compound, symmetry, case, theory, remark, calculated energy band gap [eV], observed
orthorhombic Ba2ZnSb2, Ibam, -, LDA (VWN), -, 0.3, -
cubic NaAg3I4, P-43m, -, PBE+D3, -, 1.8, -
rhombohedral Sb2SeTe2, R-3m, "sheet, N = 3 layers", HSE, -, 0.6, "bulk Sb2SeTe2 (alloy, R-3m): band gap = 0.42 eV (98 K, FTIR)"
(110)-oriented tetragonal CoNiSi4 surface, I41/amd, 5.7 Å thick film, GGA-PBE, -, 0.0, -
In2PAs, I-42d, "(110) surface, 4.2 Å film", HSE06@PBE, -, 2.2, -
(010)-oriented monoclinic LiYO2 surface, -, 15.2 Å thick film, GGA-PBEsol, -, 3.0, -
rhombohedral Bi2Te2S, R-3m, "sheet, 1-layer slab", PBE+D3(BJ), -, 1.0, "bulk Bi2Te2S (R-3m): band gap = 0.22 eV (polycrystal, from the Seebeck coefficient against temperature)"
(11-20)-oriented hexagonal Ti2OS2 surface, P-6m2, 5.0 Å thick film, GGA-PBEsol, -, 0.0, -
Cr3Fe2, C2/m, -, GGA-PBE, -, 0.0, -
(100)-oriented monoclinic CoNiGeSi surface, P21, 9.0 Å thick film, GGA-PBEsol, -, 0.0, -
(110)-oriented chalcopyrite AgGaSe2 surface, I-42d, 6.4 Å thick film, HSE06@PBE, -, 2.5, "bulk AgGaSe2 (chalcopyrite, I-42d): band gap = 1.74 eV (direct)"
Al3GaAs4, P-43m, -, GGA-PBEsol, -, 1.1, "Ga0.25Al0.75As (alloy, F-43m): band gap = 2.0 eV (300 K, indirect, Schottky barrier photoresponse)"
monoclinic AlTaN2O, Cc, -, r²SCAN, -, 3.4, -
(11-20)-oriented hexagonal TiNb4AlC2 surface, P-6m2, 4.6 Å thick film, GGA-PBEsol, -, 0.0, -
(11-20)-oriented rhombohedral Hg2AsI surface, R3m, 9.0 Å thick film, GGA-PBE, -, 1.6, -
CaN2, I4/mmm, "(100) surface, 7.2 Å film", PBE+D3, -, 0.0, -
rock-salt PbTe, Fm-3m, "(110) surface, 13.6 Å film", revPBE, -, 0.8, bulk PbTe (Fm-3m): band gap = 0.3 eV (approximate)
HfWFe2, P4/mmm, "(110) surface, 4.2 Å film", GGA-PBEsol, doubtful, 0.0, -
(010)-oriented orthorhombic Ga3P2As surface, Imm2, 11.7 Å thick film, HSE06@PBE, -, 1.5, -
lime (CaO), -, "(110) facet, 13.7 Å thick film", PBE+D3(BJ), -, 2.2, "bulk CaO (rock-salt, Fm-3m): band gap = 7.09 eV"
β-CsCrCl3, -, -, HSE, not the ground state, 2.8, -
AuCuSn8, C222, "(010) surface, 18.3 Å film", GGA-PBEsol, -, 0.0, -
rhombohedral InSe, R3m, "sheet, N = 3 layers", HSE, -, 1.5, "InSe (gamma, layered, R3m): optical gap = 1.9 eV (few layers, 2 layers, photoluminescence)"
monoclinic ordered Ga0.5Al0.5N, Cm, -, HSE06@PBE, -, 4.0, -